First-principles data

| crystal | symmetry | case | functional | remark | mean atomic volume [Å^3/atom] | observed |
|---|---|---|---|---|---|---|
| Al3GaS4Te2 | Cm | - | r2SCAN | doubtful: two programs disagree under PBEsol | 25.8 | - |
| NiAlGe | F-43m | at 12 GPa | r2SCAN | - | 13.5 | - |
| rutile-type ZrO₂ | - | 8 GPa | HSEsol | - | 12.1 | ZrO2 (P21/c) at ambient pressure: volume = 11.88 Å³/atom (diffraction) |
| In₄N₃As | P3m1, no. 156 | - | HSEsol+SOC | - | 17.6 | - |
| chalcopyrite InAgS₂ | - | - | SevenNet-l3i5 (machine-learned potential) | - | 25.3 | volume = 24.16 Å³/atom (diffraction) |
| La₂TeSeHF | Imm2, no. 44 | - | r2SCAN | - | 22.2 | - |
| HgAg₂LaSi | I4mm, no. 107 | - | PET-OMat-S (machine-learned potential) | - | 22.4 | - |
| Zn₂Pd₃Mo | P4/mmm, no. 123 | - | r2SCAN | - | 14.2 | - |
| AlGa₅P₄Sb₂ | Pmm2, no. 25 | ε_biax = +1.5% in the (001) plane | PBEsol | - | 23.1 | - |
| PdFe₃B₂ | Fmm2, no. 42 | - | PBEsol | - | 9.5 | - |
| CdRuSrH₆ | Cm, no. 8 | - | PET-OMAD-S+D3(BJ) (machine-learned potential) | - | 10.0 | - |
| HgCdMg₂S₂Se₂ | Pmm2, no. 25 | - | PET-OMAD-S (machine-learned potential) | - | 25.4 | - |